Simulation summary

Calculations on AlB2-type zirconium diboride with r2SCAN yield a B0 of 243 GPa. In experiments on it, the bulk modulus is 240.1 GPa (single crystal, 300 K, rectangular parallelepiped resonance).